Simulation summary

When a sheet of KSnFBr2 (P21/m) (1 layer) is calculated with HSE06+D3, the electron affinity is 2.46 eV.
When the InV4C2Sb(11-20) surface (No. 187) (6.1 Å thick film) is calculated with HISS (remark: doubtful: it includes the strain energy of another functional's geometry), the surface energy is 1.92 J/m².
When the Pb2Cs2STe2(010) surface (No. 12) (13.1 Å thick film) is calculated with r²SCAN, the surface energy is 0.19 J/m².
Measurements on UNi2Sn (Fm-3m) find a = 6.485 Å. We ran GGA-PBEsol on UNi2Sn (Fm-3m) and found that its lattice constant a is 6.378 Å.
We ran HSEsol on the MoWSiGe3(010) surface (No. 8) (9.8 Å thick film) and found that its work function is 4.97 eV.
When a Sc substitutional on Zr in Cu2Au3Zr3 (No. 189) (sublattice concentration 1/9) is calculated with r²SCAN, the substitution energy is -0.52 eV.
When the Cu2MoTi3(110) surface (No. 123) (8.9 Å thick film) is calculated with HSE06, the work function is 4.38 eV.
We ran SevenNet-0 (machine-learned potential) on an As substitutional on Sb in Pt9Y2Sb (No. 123) (sublattice concentration 1/4) (remark: doubtful) and found that its substitution energy is 0.32 eV.
We ran HSE06 on a Br substitutional on I in a sheet of ZrS2I2 (sublattice concentration 1/12) and found that its lattice constant a is 7.320 Å, its lattice constant b is 12.39 Å, its height between the outermost atoms is 3.976 Å, its mean distance from the doped site to its 2 nearest neighbours is 2.781 Å and its change in area per atom is -0.856 %.
We ran GGA-PBEsol on CuPdV3 (No. 107) and found that its lowest optical phonon at the zone centre (negative if imaginary) is 136.1 cm⁻¹.
We ran GGA-PBEsol on F substituting for O in PuO2 (Fm-3m) (1 in 16) (remark: doubtful) and found that its density of states within about 0.4 eV of the Fermi level is 1.187 states/eV per atom and its spin polarisation near the Fermi level is 100 %.
When a Mg substitutional on Mn (site 1 of 2) in CoFeMn2N4 (No. 82) (sublattice concentration 1/8) is calculated with HISS, the density of states within about 0.4 eV of the Fermi level is 0.269 states/eV per atom.
When YBO2Se (No. 36) is calculated with GGA-PBEsol, the shear modulus (Hill average) is 18.04 GPa, the Young's modulus (Hill average) is 48.85 GPa, the Poisson's ratio (Hill average) is 0.354, the longitudinal speed of sound in a polycrystal is 4.668 km/s and the transverse speed of sound in a polycrystal is 2.219 km/s.
We ran v2-sregTM on a F substitutional on O (next to 2 Zr) in TaZr2Ba3O9 (No. 164) (sublattice concentration 1/18) and found that its density of states within about 0.4 eV of the Fermi level is 0.224 states/eV per atom.
When a W substitutional on Ti in GaNiCoTi (No. 216) (sublattice concentration 1/8) is calculated with r²SCAN, the lattice constant a is 5.852 Å, the mean distance from the doped site to its 8 nearest neighbours is 2.521 Å and the change in volume per atom is 0.375 %.
We ran GGA-PBEsol on the RhZrAs(10-10) surface (No. 189) (22.9 Å thick film) (remark: doubtful: the cell's symmetry or starting geometry may have kept it from a lower structure) and found that its surface energy is 2.17 J/m².